According to r2SCAN+U, Ra₂TiReO₆ (P4mm, no. 99) has a maximum magnetic moment on an individual atom of 1.20 Bohr magnetons, a Js of 0.00 T and an E(lowest non-FM order) − E(FM) of -352 meV per magnetic atom. At the r²SCAN level, Ni2Os(CN)6 (P-31m) shows a maximum magnetic moment on an individual atom of 1.61 Bohr magnetons, a Js of 0.00 T and an E(lowest non-FM order) − E(FM) of -11 meV per magnetic atom. According to r²SCAN, LaMn₃Ni₂ (P6/mmm, no. 191) has a maximum magnetic moment on an individual atom of 3.73 Bohr magnetons, a Js of 0.00 T, a spin polarization ratio at the Fermi energy (absolute value) of 0.0 % and an E(lowest non-FM order) − E(FM) of -53 meV per magnetic atom. According to r2SCAN+U+rVV10, FePdOCl₃ (Pmn2₁, no. 31) has a maximum magnetic moment on an individual atom of 3.88 Bohr magnetons, a Js of 0.00 T and an E(lowest non-FM order) − E(FM) of -116 meV per magnetic atom. At the r2SCAN+rVV10 level, Fe₂ReO₆ (P4₂/mnm, no. 136) shows a maximum magnetic moment on an individual atom of 3.74 Bohr magnetons, a Js of 0.00 T and an E(lowest non-FM order) − E(FM) of -105 meV per magnetic atom. At the r2SCAN+U level, K₃CoO₄ (Pnma, no. 62) shows a maximum magnetic moment on an individual atom of 2.34 Bohr magnetons, a Js of 0.00 T and an E(lowest non-FM order) − E(FM) of -3 meV per magnetic atom. According to r2SCAN+U, CoMn₂Br₆ (Pnnm, no. 58) has a maximum magnetic moment on an individual atom of 4.54 Bohr magnetons, a Js of 0.00 T and an E(lowest non-FM order) − E(FM) of -31 meV per magnetic atom. At the r²SCAN level, K₃Ba₃CrAs₄ (P6₃mc, no. 186) shows a maximum magnetic moment on an individual atom of 3.02 Bohr magnetons, a Js of 0.09 T, a spin polarization ratio at the Fermi energy (absolute value) of 100 % and an E(lowest non-FM order) − E(FM) of 49 meV per magnetic atom. According to PBE, UIrGe (Pnma, no. 62) has a maximum magnetic moment on an individual atom of 1.45 Bohr magnetons, a Js of 0.00 T, a spin polarization ratio at the Fermi energy (absolute value) of 0.0 % and an E(lowest non-FM order) − E(FM) of -17 meV per magnetic atom. Experiment gives UIrGe (Pnma) an ordered moment of 0.36 μB (orthorhombic TiNiSi-type, antiferromagnetic, for U, neutron diffraction). At the PBE level, YSc₃Rh (Pbcm, no. 57) shows a maximum magnetic moment on an individual atom of 0.11 Bohr magnetons, a Js of 0.07 T, a spin polarization ratio at the Fermi energy (absolute value) of 2 % and an E(lowest non-FM order) − E(FM) of 3 meV per magnetic atom. According to r²SCAN, LiVCl₃ (R3c, no. 161) has a maximum magnetic moment on an individual atom of 2.49 Bohr magnetons, a Js of 0.36 T and an E(lowest non-FM order) − E(FM) of 2 meV per magnetic atom. According to r²SCAN, Cu3Zr2F17 (R-3m) has a maximum magnetic moment on an individual atom of 1.20 Bohr magnetons, a Js of 0.00 T and an E(lowest non-FM order) − E(FM) of -74 meV per magnetic atom. At the r²SCAN level, Tc₃AlC (Pm3̄m, no. 221) shows a maximum magnetic moment on an individual atom of 0.35 Bohr magnetons, a Js of 0.00 T, a spin polarization ratio at the Fermi energy (absolute value) of 0.0 % and an E(lowest non-FM order) − E(FM) of -11 meV per magnetic atom. According to r²SCAN, GdWNiB₆ (Imm2, no. 44) has a maximum magnetic moment on an individual atom of 6.99 Bohr magnetons, a Js of 0.00 T, a spin polarization ratio at the Fermi energy (absolute value) of 0.0 % and an E(lowest non-FM order) − E(FM) of -9 meV per magnetic atom. According to r²SCAN, Li₄Ag₂F₁₁ (Amm2, no. 38) has a maximum magnetic moment on an individual atom of 0.38 Bohr magnetons, a Js of 0.00 T and an E(lowest non-FM order) − E(FM) of -32 meV per magnetic atom. According to PBE+U, Li5CoCl8 (Immm) has a maximum magnetic moment on an individual atom of 2.04 Bohr magnetons, a Js of 0.08 T and an E(lowest non-FM order) − E(FM) of 2 meV per magnetic atom. At the PBE level, Cs₂TaCl₆ (Fm3̄m, no. 225) shows a maximum magnetic moment on an individual atom of 0.54 Bohr magnetons, a Js of 0.04 T, a spin polarization ratio at the Fermi energy (absolute value) of 100 % and an E(lowest non-FM order) − E(FM) of 15 meV per magnetic atom. According to r2SCAN+U, U₅O₁₃ (Pmmm, no. 47) has a maximum magnetic moment on an individual atom of 0.90 Bohr magnetons, a Js of 0.00 T and an E(lowest non-FM order) − E(FM) of -13 meV per magnetic atom. At the r2SCAN+rVV10 level, Cs2NaTeBr6 (I4/mmm) shows a maximum magnetic moment on an individual atom of 0.34 Bohr magnetons and a Js of 0.00 T. At the r2SCAN+U+rVV10 level, beta-TiCl₃ (P6₃/mcm, no. 193) shows a maximum magnetic moment on an individual atom of 0.73 Bohr magnetons, a Js of 0.00 T and an E(lowest non-FM order) − E(FM) of -233.4 meV per magnetic atom. According to r2SCAN+U, Ni5O8 (C2/c) has a maximum magnetic moment on an individual atom of 1.48 Bohr magnetons, a Js of 0.36 T, a spin polarization ratio at the Fermi energy (absolute value) of 100 % and an E(lowest non-FM order) − E(FM) of 12 meV per magnetic atom. According to r²SCAN, CePt₄Al₄ (P6₃/mmc, no. 194) (remark: the magnetic order is undecided) has a maximum magnetic moment on an individual atom of 0.66 Bohr magnetons, a Js of 0.00 T, a spin polarization ratio at the Fermi energy (absolute value) of 0.0 % and an E(lowest non-FM order) − E(FM) of -1 meV per magnetic atom. At the r²SCAN level, Tl2CrVCl6 (C2/m) shows a maximum magnetic moment on an individual atom of 3.36 Bohr magnetons, a Js of 0.00 T and an E(lowest non-FM order) − E(FM) of -85 meV per magnetic atom. At the r²SCAN level, Sr₂MnSnO₆ (I4/m, no. 87) shows a maximum magnetic moment on an individual atom of 2.49 Bohr magnetons, a Js of 0.00 T and an E(lowest non-FM order) − E(FM) of -6.3 meV per magnetic atom. According to r²SCAN, LaAc₂MnO (P4/mmm, no. 123) (remark: the magnetic order is undecided) has a maximum magnetic moment on an individual atom of 4.75 Bohr magnetons, a Js of 0.32 T, a spin polarization ratio at the Fermi energy (absolute value) of 1 % and an E(lowest non-FM order) − E(FM) of 4 meV per magnetic atom. According to r2SCAN+U, KNaCoO₃ (C2/c, no. 15) has a maximum magnetic moment on an individual atom of 2.15 Bohr magnetons, a Js of 0.00 T and an E(lowest non-FM order) − E(FM) of -19 meV per magnetic atom. At the r²SCAN level, SrGdPt2As2 (P-3m1) shows a maximum magnetic moment on an individual atom of 7.04 Bohr magnetons and a spin polarization ratio at the Fermi energy (absolute value) of 0.0 %. At the r2SCAN+rVV10 level, Eu₃AsI₃ (I4₁32, no. 214) (remark: the magnetic order is undecided) shows a maximum magnetic moment on an individual atom of 6.86 Bohr magnetons, a Js of 0.96 T and a spin polarization ratio at the Fermi energy (absolute value) of 100 %. At the r2SCAN+U level, LiCoP₃O₉ (P2₁2₁2₁, no. 19) (remark: the magnetic order is undecided) shows a maximum magnetic moment on an individual atom of 2.63 Bohr magnetons and a Js of 0.22 T. At the r2SCAN+rVV10 level, Al₂CrSe₂S₂ (C2/m, no. 12) shows a maximum magnetic moment on an individual atom of 3.47 Bohr magnetons, a Js of 0.00 T and an E(lowest non-FM order) − E(FM) of -1 meV per magnetic atom. According to r²SCAN, Pr₄MnFe₃Si₄ (P4̄m2, no. 115) (remark: 4f moments left out) has a maximum magnetic moment on an individual atom of 3.40 Bohr magnetons, a Js of 0.00 T and a spin polarization ratio at the Fermi energy (absolute value) of 0.0 %. According to r2SCAN+U, CsFeRu2O8 (C2/m) (remark: the magnetic order is undecided) has a maximum magnetic moment on an individual atom of 3.81 Bohr magnetons and a Js of 0.00 T.